Simulation summary

Formula & Space group & Theory & Computed smallest direct band-gap energy E_g,dir [eV] & measured \\
\hline
Rb2BeSiO4 & F-43m & DFT-HSE06 & 6.47 & - \\
KSbP2S6 & Pc & DFT-r2SCAN & 2.09 & KSbP2S6 (P21): optical gap 2.9 eV (give or take 0.1, at room temperature, by diffuse reflectance, on a powder) \\
rhombohedral HgTi(BO3)2 & R-3, #148 & r²SCAN+D4 & 2.90 & - \\
rhombohedral AgSbSe2 (silver antimony diselenide) & R-3m, #166 & DFT-HSE06 & 0.96 & - \\